formula  symmetry  case  theory  remark  result  observed
β-GaInO3  -  +0.8% biaxial strain in the (001) plane  DFT (PBEsol)  -  maximum first-shell O–neighbour separation r_max 1.880 Å; perpendicular strain ε⊥ along the (001) normal -0.558 %  -
Co2LiO4  P2/m, monoclinic  +1.5% uniaxial strain along [010], other dimensions held  SevenNet-0 (machine-learned potential)  -  total energy per atom referenced to zero strain 1.023 meV/atom; uniaxial normal stress (compression negative) 2.250 GPa  -
wurtzite ZnTe  P63mc, hexagonal  -  DFT-LDA  -  theoretical density 5.915 g cm⁻³; mean nearest-neighbor separation 2.600 Å; lattice parameter along the a axis 4.235 Å; lattice constant c 6.975 Å; average distance from the Zn site to its 4 nearest neighbors 2.601 Å  a = 4.27, c = 6.99 Å (diffraction); ZnTe (F-43m): density 5.65 g/cm³
type-VIII clathrate Si  -  at 1 GPa  spline MEAM (force field)  -  average volume per atom 22 Å³/atom  Si (Fd-3m) at ambient pressure: volume 20.02 Å³/atom (298 K, diffraction)
Nb2TiN3  P4/mmm, tetragonal  -  DFT (PBEsol)  -  near-Fermi-level density of states (DOS, window half-width ≈ 0.4 eV) 0.463 states/eV per atom  -
PtK2C2  P-3m1, trigonal  -  TPSS  doubtful  hole effective mass (harmonic mean over directions) 0.490 m₀  -
In2PAs  P3m1, trigonal  +3% biaxial strain in the (0001) plane  r2SCAN meta-GGA  -  lowest q = 0 optical phonon frequency ν_opt (minus sign if imaginary) 31.38 cm-1  -
O-form P2O5  -  -  r2SCAN meta-GGA  -  calculated direct gap Eg,dir 6.426 eV  -
Hf2Se3S  -  nanosheet, -1.6% uniaxial strain along a shortest lattice vector  revTPSS  doubtful  me* 0.31 m₀  -
SnIn3Au2Pd2  Amm2, orthorhombic  -1.2% uniaxial strain along [001]  DFT-LDA  -  average volume per atom 19 Å³/atom  -
CoRuTaTi  P4mm, tetragonal  -  DFT (PBEsol)  -  near-Fermi-level density of states (DOS, window half-width ≈ 0.2 eV) 0.887 states/eV per atom; mean carrier speed at the Fermi energy 2.899 10⁵ m/s; DOS spin polarization near EF 2.86 %; maximum spin magnetic moment on a single atom 1.073 Bohr magnetons  -
Li3AgC2O6  C2/m  at 12 GPa  DFT (PBE)  -  lattice parameter along the a axis 8.417 Å; unit cell dimension b 5.125 Å; lattice constant c 5.539 Å; theoretical density 3.827 g cm⁻³; mean nearest-neighbor separation 1.555 Å  -
PtSn3S8  P-3m1, trigonal  -  rVV10  -  average volume per atom 22 Å³/atom  -
AlPt2  P-3m1, trigonal  on the lattice of Ni2Al  DFT-LDA  doubtful: a control may not isolate what it is meant to, or may not be quite as described  near-Fermi-level density of states (DOS, window half-width ≈ 0.2 eV) 0.317 states/eV per atom  -
NbCrO4  Cmcm, orthorhombic  on the lattice of CrVO4  DFT (PBE)  doubtful  hole effective mass (harmonic mean over directions) 2.450 m₀  -
NbTa3S7Se  P3m1, trigonal  -1.5% biaxial strain in the (0001) plane  PBE+D3(BJ)  -  total energy per atom referenced to zero strain 6.918 meV/atom; average in-plane stress (σxx + σyy)/2 (tensile > 0) -3.998 GPa  -